rutile niobium(IV) oxide, at p = 6 GPa by r²SCAN → volume 11.5 A^3/atom [measured: NbO2 (I41/a) at ambient pressure: volume = 11.72 Å³/atom (diffraction)]
Mn3SnC [Pm-3m], -1.2% biaxial strain in the (111) plane by GGA-PBEsol → unit cell dimension a 3.824 Å, theoretical density 8.777 g/cc, average nearest-neighbor distance ⟨dNN⟩ 2.067 Å, shortest Mn nearest-neighbour distance 1.912 Å, longest Mn–neighbour distance in the first coordination sphere 1.912 Å, strain component in the direction normal to (111) 1.005 % [measured: unstrained Mn3SnC (cubic antiperovskite, Pm-3m): a = 3.997 Å (300 K, powder XRD)]
ordered Sn0.5Ge0.5O2 [Cmmm], +2% [001] uniaxial strain by GGA-PBE → volume 11.2 A^3/atom
In2YAlN4 [P3m1], +2.25% biaxial strain in the (0001) plane by GGA-PBE → volume 15.6 A^3/atom
Cs3BrI2 [P4/mmm], under biaxial strain of +1.5% in the (001) plane, other dimensions fixed by MACE-MPA-0 (machine-learned potential) → lowest ω_opt(Γ) (< 0 if imaginary) 17.06 cm-1
Pa3Sb4 [I-43d], +0.5% [110] uniaxial strain by MACE-MPA-0 (machine-learned potential) → volume 27.0 A^3/atom
tantalum diarsenide (TaAs2) [I4/mmm] by PBE+D3(BJ) → formation energy -0.33 eV per atom
Ni2Mn2N [Cmmm], at p = 3 GPa by optB88-vdW → near-Fermi-level density of states (DOS, window half-width ≈ 0.2 eV) 0.739 states/eV per atom, spin polarization around the Fermi energy -27.12 %, maximum local spin moment 2.612 μ_B
alpha-quartz SiO2 [P3221] by PBE+D3(BJ) (remark: doubtful: it includes the strain energy of another functional's geometry) → energy per atom referenced to the C2/c structure -9.87 meV atom⁻¹
gallium mononitride (GaN) by GFN1-xTB (tight binding) → G_Hill 52.91 GPa, modulus of elasticity (Hill average) 134.4 GPa, c11 175.4 GPa, c12 64.31 GPa, c13 49.34 GPa, c33 201.1 GPa [measured: shear modulus = 121 GPa (hexagonal, Voigt average of measured single-crystal stiffnesses), Young's modulus = 308 GPa (single crystal), C11 = 390 GPa (single crystal, 300 K), C12 = 145 GPa (wurtzite), C13 = 110 GPa (wurtzite, 298 K), C33 = 398 GPa (wurtzite)]
NiK3Si2O7 [P63/mmc] by PBE+U → net magnetic moment μ 0.23 Bohr magnetons per atom
AlBN2 [P-6m2] by LDA → computed Eg^dir 2.310 eV
strontium titanium trioxide (SrTiO3) [P63/mmc] by HSE → computed Eg^dir 3.295 eV [measured: SrTiO3 (cubic perovskite, Pm-3m): smallest direct gap = 3.75 eV (Γ-Γ)]
Mn2CaP2 [P-3m1], ferromagnetic (11-20) planes stacked antiferromagnetically by GGA-PBEsol → near-Fermi-level density of states (DOS, window half-width ≈ 0.4 eV) 0.921 states/eV per atom, maximum local spin moment 1.564 μ_B, total energy relative to the ferromagnetically initialized calculation 57.73 meV per Mn atom
MnZn3 [P4/mmm], +0.75% biaxial strain in the (100) plane by GGA-PBE → lattice parameter c 3.691 Å, theoretical density 7.500 g/cc, average nearest-neighbor distance ⟨dNN⟩ 2.669 Å, shortest Zn nearest-neighbour distance 2.669 Å, longest Zn–neighbour distance in the first coordination sphere 2.744 Å, strain component in the direction normal to (100) -0.606 %
ordered W0.75Mo0.25Se2 [Imm2], -0.5% (001) biaxial strain by GFN1-xTB (tight binding) → direction-averaged hole mass mh (harmonic mean) 1.129 m_e
Ge2SbGaTe5 [P3m1], +1.5% (0001) biaxial strain by LDA (remark: doubtful) → near-Fermi-level density of states (DOS, window half-width ≈ 0.2 eV) 0.269 states/eV per atom
triiron tetraselenide (Fe3Se4) [C2/m], -1.6% (010) biaxial strain by GGA-PBEsol → longest Se–neighbour distance in the first coordination sphere 2.509 Å
ordered NiGe0.5Si0.5 [Pmc21], +0.5% (010) biaxial strain by PET-MAD-S 1.6 (machine-learned potential) → volume 12.7 A^3/atom
TiNbCo4 [F-43m] by GGA-PBEsol → unit cell dimension a 6.608 Å, theoretical density 8.666 g/cc, average nearest-neighbor distance ⟨dNN⟩ 2.463 Å, shortest Nb nearest-neighbour distance 2.741 Å, longest Nb–neighbour distance in the first coordination sphere 2.861 Å
CrN [Fm-3m], on the lattice of NbN by LDA → near-Fermi-level density of states (DOS, window half-width ≈ 0.2 eV) 1.154 states/eV per atom, spin polarization around the Fermi energy 75.98 %, maximum local spin moment 2.383 μ_B [measured: unstrained CrN (Fm-3m): ordered moment = 2.4 μB (for Cr, in the orthorhombic phase below the Néel point, by neutron diffraction)]
ordered Ge0.2Si0.8C [R3m], fixed SnSi4C5 cell by GFN1-xTB (tight binding) → computed Eg^dir 3.009 eV
SnSi2O6 [C222] by HSE → computed bandgap 5.16 eV
GaIn2N3 [Pm], -1.2% [010] uniaxial strain by PET-OMat-S (machine-learned potential) → volume 14.5 A^3/atom
hafnium(IV) silicate (HfSiO4) [Cmmm] by GGA-PBE → volume 10.3 A^3/atom [measured: HfSiO4 (I41/amd): volume = 10.73 Å³/atom (diffraction)]
MgCdTe2 [P3m1], at 8 GPa by HSE06@PBE → computed Eg^dir 2.652 eV
Cs5RbBr6 [P2/m] by HSE → computed Eg^dir 5.394 eV
Tl2RbCsBrCl5 [Imm2] by GGA-PBEsol → computed Eg^dir 1.329 eV
YFO (YFeO3) [P63/mmc], +4.5% (0001) biaxial strain by HSE (remark: not the ground state) → computed bandgap 2.01 eV [measured: unstrained YFeO3 (Pnma): band gap = 2.58 eV]
In3GaN4 [Cm], +1.2% biaxial strain in the (001) plane by GGA-PBE → unit cell dimension a 12.97 Å, b-axis length 3.526 Å, lattice parameter c 6.023 Å, theoretical density 6.451 g/cc, average nearest-neighbor distance ⟨dNN⟩ 2.083 Å, shortest In nearest-neighbour distance 2.139 Å
Mg2TiO4 [Fd-3m], at 10 GPa by r²SCAN → volume 10.0 A^3/atom
Mg4SSeTe2 [R3m] by PET-OMAD-S (machine-learned potential) → B0 41 GPa